DFT results

- V2CN in P4/mmm: LDA volume 8.4 Å³ per atom
- SnMoS4 in Cm: PBE+D3(BJ) volume 19.6 Å³ per atom
- wurtzite indium phosphide in P6_3mc: MACE-MPA-0+D3(BJ) (machine-learned potential) volume 25.9 Å³ per atom [lab value: InP (F-43m): volume 25.41 Å³/atom (diffraction)]
- Mg3Cd2Zn3S8 in Cmm2: PET-OMat-S (machine-learned potential) volume 22.7 Å³ per atom
- Sb2SeTe2 in Pm: PET-OMat-S (machine-learned potential) volume 33.6 Å³ per atom [lab value: Sb2SeTe2 (R-3m): volume 30.32 Å³/atom (302 K, diffraction)]
- lead selenide in Cmcm: rev-vdW-DF2 volume 28.7 Å³ per atom [lab value: PbSe (Fm-3m): volume 28.67 Å³/atom (298 K, diffraction)]
- HfZrS2Se2 in C2: LDA volume 26.7 Å³ per atom
- ZnF2 in Fm-3m: SevenNet-0 (machine-learned potential) volume 10.8 Å³ per atom [lab value: ZnF2 (P42/mnm): volume 11.55 Å³/atom (diffraction)]